[DFT (PBEsol)] monoclinic MnNbSi2 (001) surface (P2_1, no. 4), 4.8 Å thick (remark: doubtful): density of states within about 0.2 eV of the Fermi level = 0.648 states/eV per atom
[PBE+D3(BJ)] trigonal ordered W0.25Mo0.75SSe (P3m1, no. 156), neutral Se on the Mo site (Se_Mo) (next to 6 S), simulation box of 36 atoms: mean outward shift of the defect site's first shell of neighbours = 0.122 Å, largest shift of a host atom = 0.170 Å
[PBE+D3(BJ)] gamma-InSe (R3m), sheet, 1 layer: electron affinity = 4.37 eV; vs measured: InSe (layered, R3m): electron affinity 4.45 eV (few layers)
[DFT (PBE)] BaLaCuBO5 (P4bm), In substituting for Cu, 1 in 4 (remark: doubtful: it includes the strain energy of another functional's geometry): substitution energy = -1.01 eV